| Crystal | Symmetry | System | Method | Remark | Result | observed |
|---|---|---|---|---|---|---|
| tetragonal yttrium scandium nitride YSc4N5 | #87 | - | DFT (PBEsol) | - | B_0 200 GPa | - |
| orthorhombic nickel copper silicide Ni3Cu3Si2 | #25 | - | PET-OMat-S (machine-learned potential) | - | lowest ω_opt(Γ) (< 0 if imaginary) 114.9 cm⁻¹ | - |
| orthorhombic ruthenium tungsten oxide RuWO5 | #38 | (100) biaxial strain, ε = -1.5% | DFT (PBEsol) | - | d_max from O to its first coordination shell 2.083 Å; strain component in the direction normal to (100) 0.182 % | - |
| La2ZrN2S2 | P-6m2 | - | HSEsol | - | calculated E_g 1.08 eV | - |
| monoclinic indium gallium aluminum nitride In2GaAlN4 | #8 | -2% axial strain in the [100] direction | PET-OMat-S (machine-learned potential) | - | atomic volume 13.3 Å³/atom | - |
| CrFePtNi | Pmm2 | +1.5% biaxial strain in the (100) plane | revTPSS | - | total magnetic moment per atom 0.00 μB per atom | - |
| tetragonal GeWO5 | #107 | at 1.5 gigapascals | DFT (PBEsol) | - | volume change -1.079 % | - |
| trigonal magnesium cadmium zinc sulfide MgCdZn2S4 | #156 | (0001) biaxial strain, ε = -0.5% | HSE06@PBE | - | calculated lowest direct bandgap 2.892 eV | - |
| tetragonal yttrium scandium aluminum oxide Y2ScAlO6 | #123 | - | DFT (PBEsol) | - | density 5.128 g cm⁻³; nearest-neighbor distance averaged over all atoms 2.026 Å; lattice constant a 5.379 Å; cell length c 3.869 Å; Y-site bond length averaged over the 12 nearest neighbours 2.706 Å | - |
| trigonal gallium aluminum arsenide Ga3AlAs4 | #156 | uniaxially strained by +3.6% along [0001], zero transverse strain | DFT (PBEsol) | - | energy difference ΔE with respect to the unstrained lattice 13.13 meV per atom; σ (uniaxial, tension positive) 4.952 GPa | - |
| monoclinic GeSi2N4 | #11 | - | GFN1-xTB (tight binding) | - | calculated E_g 3.69 eV | - |
| GeSc2Te4 | - | sheet | DFT-LDA | - | valence band maximum below the vacuum level 5.40 eV | - |
| orthorhombic magnesium zinc telluride MgZn2Te3 | #44 | (001) biaxial strain, ε = +1% | DFT (PBE) | - | hole effective mass (harmonic mean over directions) 0.249 m₀ | - |
| hexagonal gallium scandium nitride GaSc5N6 | #187 | - | DFT (PBEsol) | - | atomic volume 12.9 Å³/atom | - |
| rhombohedral zirconium nitride Zr3N2 | #167 | - | DFT (PBE) | - | atomic volume 14.5 Å³/atom | - |
| Hg2GaAlO4 | P-3m1 | - | MACE-MPA-0 (machine-learned potential) | - | G_VRH 41.71 GPa; Hill-averaged Young's modulus 112.5 GPa; elastic modulus C11 240.2 GPa; elastic modulus C12 102.7 GPa; elastic modulus C13 40.20 GPa; elastic modulus C33 271.0 GPa | - |
| CsMgBr3 | P63/mmc | - | r2SCAN meta-GGA | - | calculated E_g 4.94 eV | - |
| cubic platinum | #225 | - | LAK | - | atomic volume 16.1 Å³/atom | volume = 15.08 Å³/atom (diffraction) |
| trigonal Hg6SSe5 | #156 | - | DFT (PBEsol) | - | atomic volume 28.3 Å³/atom | - |
| orthorhombic GeSi3O8 | #65 | -0.75% axial strain in the [010] direction | rigid-ion Morse (force field) | - | energy difference ΔE with respect to the unstrained lattice 0.670 meV per atom; σ (uniaxial, tension positive) -3.352 GPa | - |
| monoclinic potassium hydrogen sulfide | #11 | - | SevenNet-0 (machine-learned potential) | - | atomic volume 24.1 Å³/atom | - |
| orthorhombic potassium nickel iron oxide K3NiFeO4 | #63 | - | PBE+U | - | enthalpy of formation -1.48 eV per atom | - |
| orthorhombic K2SbNbO6 | #25 | - | MACE-MPA-0 (machine-learned potential) | - | lowest ω_opt(Γ) (< 0 if imaginary) -108.3 cm⁻¹ | - |
| trigonal molybdenum sulfide selenide | #164 | (0001) biaxial strain, ε = +2.4% | GFN1-xTB (tight binding) | doubtful: it relaxed to a cell whose proportions differ from the given one's by over 8% | energy difference ΔE with respect to the unstrained lattice 11.16 meV per atom; mean in-plane stress σ_∥ (positive = tensile) 3.744 GPa | - |